First-principles data

Crystal, Space group, System, Functional, Remark, Result, measured
HfS3 (hafnium trisulphide), P21/m, -, PBE+D3(BJ), -, ΔE_f -1.37 eV/atom, -
TaNbSb2, Imm2, "(100) surface, 9.2 Å film", DFT (PBE), doubtful: it includes the strain energy of another functional's geometry, specific surface energy 1.67 J m-2, -
HfSeTe, P3m1, -, MACE-MPA-0 (machine-learned potential), doubtful: it includes the strain energy of another functional's geometry, ΔE_f -1.08 eV/atom, -
Au2AgSn, Cmcm, "(110) surface, 10.2 Å film", LDA (VWN), doubtful, density of states N(E) averaged over approximately E_F ± 0.2 eV 0.300 states/eV per atom, -
orthorhombic zinc monoantimonide, -, "Sn incorporated on the Sb sublattice, 1 out of 16", r2SCAN meta-GGA, -, unit-cell parameter a 6.211 Å; cell parameter along the b axis 7.755 Å; unit-cell edge length c 8.111 Å; mean dopant–neighbour distance over the 5 closest atoms 2.726 Å; relative change in volume per atom -0.123 %, -
Ge9Si, Cm, -, DFT-LDA, -, unit-cell parameter a 6.870 Å; cell parameter along the b axis 3.966 Å; unit-cell edge length c 16.33 Å, -
ordered Mg0.5Hg0.5S, P4/mmm, "(110) face, t_film = 16.3 Å", DFT (PBE), -, ⟨d_NN⟩ 2.651 Å; slab thickness d between the centres of the outermost atoms 13.91 Å; smallest interatomic separation 2.518 Å, -
Ta2C (ditantalum carbide), R-3m, -, DFT (PBE), doubtful: it includes the strain energy of another functional's geometry, ΔE_f -0.52 eV/atom, "Ta2C (P-3m1): formation enthalpy -200.4 kJ/mol (powder, 298 K, torsion-effusion CO equilibrium pressures at 1740-1900 K)"
RuIr, P-6m2, "(11-20) surface, 8.2 Å film", DFT (PBE), -, ⟨d_NN⟩ 2.591 Å; slab thickness d between the centres of the outermost atoms 6.587 Å; smallest interatomic separation 2.590 Å, -
Hf3ZrCN3, R3m, "neutral Zr-on-Hf antisite (site 3 of 3), 32-atom cell, from the pure elements", PET-OMat-S (machine-learned potential), -, formation enthalpy 0.08 eV, -
BiInO3 (bismuth indate), R32, "neutral antisite Bi on the In sublattice, periodic cell with 30 atoms", DFT (PBEsol), -, mean outward relaxation of the nearest neighbours around the defect 0.103 Å; largest atomic shift in the host crystal 0.363 Å, -
rock-salt lead monoselenide, -, "(001) face, t_film = 15.6 Å", DFT (PBE), -, ionization potential 4.54 eV, -
zinc-blende GaAs, F-43m, "neutral Li interstitial, 32-atom cell, Ga-rich", MACE-MPA-0 (machine-learned potential), -, formation enthalpy -0.20 eV, -
NiFe, Cmmm, "Cu substituting for Fe (site 1 of 2), 1 in 18", DFT (PBE), -, unit-cell parameter a 3.573 Å; cell parameter along the b axis 10.77 Å; unit-cell edge length c 3.543 Å; mean dopant–neighbour distance over the 12 closest atoms 2.530 Å; relative change in volume per atom 0.025 %, -
MoSTe, R3m, "2D form, 2L", r²SCAN+rVV10, -, energy of cleavage 0.54 J m-2, -
TaNb3Al12, Pmmm, "Ge substituting for Al (site 6 of 6), 8.33% Ge", DFT (PBE), -, unit-cell parameter a 3.857 Å; cell parameter along the b axis 7.717 Å; unit-cell edge length c 8.583 Å; mean dopant–neighbour distance over the 12 closest atoms 2.850 Å; relative change in volume per atom -0.105 %, -
ordered InSb0.5P0.5, P3m1, -, SevenNet-0 (machine-learned potential), -, arithmetic mean of the Voigt and Reuss shear moduli 11.22 GPa; isotropic Young's modulus in the Voigt–Reuss–Hill (VRH) scheme 30.60 GPa; elastic modulus C11 52.61 GPa; elastic modulus C12 29.17 GPa; elastic modulus C13 27.66 GPa; elastic modulus C33 62.34 GPa, -
ordered Mg0.5Zn0.5O, P3m1, "(11-20) face, t_film = 9.8 Å", HSE06@PBE, -, calculated lowest direct bandgap 3.863 eV, "Mg0.5Zn0.5O (alloy, P63mc): band gap 4.5 eV (film)"
HfSnO4, I41md, "neutral vacancy on the O sublattice (next to 2 Hf and 1 Sn), periodic cell with 24 atoms", DFT (PBEsol), -, calculated largest gap near E_F 1.690 eV; calculated HOMO-LUMO gap 1.690 eV, -
CuO (copper monoxide), P42/mmc, "(101) face, t_film = 5.0 Å", DFT (PBEsol), -, specific surface energy 0.61 J m-2, -
Si2CGe, Pmn21, "(100) face, t_film = 4.9 Å", DFT (PBEsol), -, work function φ 5.02 eV, -
KMn2As2, I4/mmm, "Al incorporated on the Mn sublattice, 1 out of 10", PET-OMat-S (machine-learned potential), -, energy of substitution 0.10 eV, -
B4AlSb5, Imm2, -, DFT (PBE), -, unit-cell parameter a 3.840 Å; cell parameter along the b axis 19.45 Å; unit-cell edge length c 5.485 Å; crystal density 5.506 g cm⁻³; ⟨d_NN⟩ 2.333 Å; Sb–neighbour distance averaged over the 3 closest atoms 2.334 Å, -
CaFe2PAs, I4mm, -, SevenNet-l3i5 (machine-learned potential), -, softest optical mode frequency at q = 0 (negative if unstable) 142.3 cm⁻¹, -
AlInO3, P63/mmc, "(10-10) face, t_film = 5.7 Å", HSE06@PBE, -, ionization potential 7.22 eV, -
GeSSe, P3m1, "Sb incorporated on the Se sublattice, 1 out of 9", PET-MAD-S 1.6+D3(BJ) (machine-learned potential), -, energy of substitution 0.41 eV, -
ordered Hf0.5Zr0.5O2, Pmmn, "(100) face, t_film = 3.5 Å", SevenNet-l3i5 (machine-learned potential), -, specific surface energy 0.81 J m-2, -
YLuCl6, C2, -, r2SCAN meta-GGA, -, hole effective mass (harmonic mean over directions) 1.496 m_0, -
Ti3W, Fm-3m, -, vdW-DF-cx, -, density of states N(E) averaged over approximately E_F ± 0.4 eV 1.790 states/eV per atom, -
MgPbO2, P4/nmm, "(100) face, t_film = 4.0 Å", HSE06@PBE, -, EA 2.76 eV, -
TiVC2, P4/mmm, "(110) face, t_film = 16.8 Å", r2SCAN meta-GGA, -, work function φ 4.11 eV, -
BaMg2Pb2, P4/nmm, "(100) face, t_film = 4.9 Å", DFT (PBEsol), -, specific surface energy 0.62 J m-2, -